First-principles data

formula; symmetry; case; method; remark; result; expt.
K2PdS; Cmcm, No. 63; -; HSE06; -; theoretical minimum direct band gap 1.22 eV; -
ordered InAs0.6P0.4; C2, No. 5; -; evGW0 from r²SCAN; -; evGW0 direct band gap 0.73 eV; InAs0.6P0.4 (alloy, F-43m): band gap 0.79 eV (film, 77 K, photoluminescence)
cobalt pyrovanadate; P-1, No. 2; -; HSE06; -; theoretical band gap Eg 2.73 eV; -
TaNb2C2(0001); R-3m, No. 166; -; r²SCAN; -; specific surface energy 2.46 J/m2; -
scandium vanadate(010); C2/c, No. 15; -; HSE06, as a correction to r²SCAN+rVV10; -; "ionization potential from the HSE06 hybrid functional 8.49 eV; depth of the HSE06 conduction band edge below the vacuum level at the most stable surface 5.00 eV"; -
VNF; P4/mmm; -; r²SCAN; -; heat of formation -1.92 eV atom⁻¹; -
Cs8(SH)3(SeH)3S·H2O; Pm; no spin; r²SCAN+rVV10; -; "density 3.94 g/cm^3; E_coh 3.00 eV atom⁻¹"; -
Zn5O2F6; P4_332, No. 212; -; HSE06; -; volume 12.7 Å3/atom; -
Sc2PbC; P6_3/mmc, No. 194; -; r²SCAN; -; total magnetic moment per atom 0.00 μ_B/atom; -
Li4MgO3; Ibca; (321) surface; r²SCAN; on (321), nearest to Li and O; "dissociative adsorption barrier of gas-phase H2 (r2SCAN) 0.27 eV; r2SCAN H2* dissociation barrier 0.34 eV; transition-state energy ETS for dissociative adsorption of H2 (r²SCAN) 0.27 eV"; -
Ba2MgO3; Immm; (110) surface; r²SCAN; may be polar; specific surface energy 0.76 J/m2; -
NdRuO3; Pnma; neutral O vacancy, O-rich; r²SCAN; -; E_f 4.40 eV; -